Simulation summary

crystal; symmetry; system; method; average volume per atom [Å³/atom]; measured
KFeO₆Cl; P312; -; LDA+U; 12.1; -
AlPt3; Pm-3m; -; PBEsol; 14.5; -
AgIn; Pmma; -; vdW-DF3-opt1; 19.8; -
antiperovskite Co₄N; -; -; vdW-DF2; 11.1; -
Rb₂LaBiTe₄; P2/m; -; LDA; 37.6; -
Ta2PtGa3; R-3m; -; r²SCAN+SOC; 15.4; -
La3As2Sb; P-3m1; -; SCAN; 31.3; -
Ga₄N₃As; P3m1; -; LDA; 13.5; -
PtGe; P3m1; -; LAK; 19.7; PtGe (Pnma): volume = 16.14 Å³/atom (diffraction)
Ti₃Zn₂Ga; P4/mmm; -0.75% biaxial strain in the (001) plane; r2SCAN; 15.2; -
SrAg2PbS4; I-42m; -1.5% uniaxial strain along [100]; PBEsol; 22.6; -
Nb₅WC₃N₃; P3m1; -; HSE06; 10.6; -